Calculated properties

indium(II) sulfide (InS) (Pnma) | PBEsol+D3(BJ) | average DOS within approximately ±0.2 eV of the Fermi level 0.220 states/eV per atom
HfZrNb2O8 (Cm) | GGA-PBEsol (remark: doubtful: this method may have relaxed the cell to another structure than the given one) | atomic volume 13.3 Å3/atom
InB3N3As (Pmm2) | LDA | average DOS within approximately ±0.2 eV of the Fermi level 0.198 states/eV per atom
CuAu-ordered GaInP2 (P-4m2), at 1.5 GPa | GW (G₀W₀@PBE) | calculated E_g^dir 1.691 eV [measured: GaInP2 (alloy, F-43m) at ambient pressure: band gap 1.9 eV (295 K)]
Ni3Ag3Sn2 (Amm2), -2% biaxial strain in the (001) plane | GGA-PBEsol | atomic volume 15.2 Å3/atom
B20 manganese silicide, +1% biaxial (001) strain at constant perpendicular cell length | GGA-PBE | magnetic moment 0.49 μB per atom [measured: unstrained MnSi (P213): saturation moment per atom 0.2 μB (magnetization measurement)]
Cd7ZnS4Te4 (R3m), +3% uniaxial strain along [0001] | GGA-PBE | calculated energy gap 0.00 eV
SiSb2 (Pa-3) | rSCAN | formation enthalpy 0.28 eV/atom
MgSnO2 (I4mm) | PBEsol+D3(BJ) | calculated E_g^dir 2.045 eV
WMo2N3 (P-6m2), +2% biaxial strain in the (11-20) plane | r²SCAN | lattice parameter a 2.882 Å | lattice parameter c 17.49 Å | theoretical density 11.22 g cm⁻³ | mean distance to the closest neighbouring atom 2.186 Å | shortest center-to-vertex distance in the Mo coordination polyhedron 2.180 Å | maximum first-shell Mo–neighbour separation r_max 2.238 Å
titania(B), uniaxially strained by +0.75% along [010] | GFN1-xTB (tight binding) | E_strained − E_unstrained 0.297 meV atom⁻¹ | axial stress under uniaxial loading (tensile positive) 1.230 GPa
Ba3Sn2As4 (P21/c), +3.6% uniaxial strain along [001], other dimensions held | LDA | hole effective mass (harmonic mean over directions) 1.060 m₀ | axial stress under uniaxial loading (tensile positive) 2.429 GPa
Pb2HfNbO6 (P4/mmm), uniaxially strained by +1% along [001] | GGA-PBE (remark: doubtful: it includes the strain energy of another functional's geometry) | E_strained − E_unstrained -1.764 meV atom⁻¹
zinc-blende beryllium selenide, uniaxially strained by +1% along [110] | GW (G₀W₀@PBEsol) | calculated energy gap 3.58 eV [measured: unstrained BeSe (adamantine, F-43m): band gap 4.3 eV (300 K)]
SnGe5N8 (R-3m) | MACE-MPA-0 (machine-learned potential) | single-crystal elastic constant C44 117.5 GPa | ν_H 0.228 | Vickers hardness (empirical model) 19.38 GPa | longitudinal wave speed c_L in a polycrystal 7.481 km s⁻¹ | polycrystalline shear wave velocity 4.441 km s⁻¹ | Debye characteristic temperature from elastic data 661.8 K
InGa5P5Sb (P3m1) | LDA | formation enthalpy -0.27 eV/atom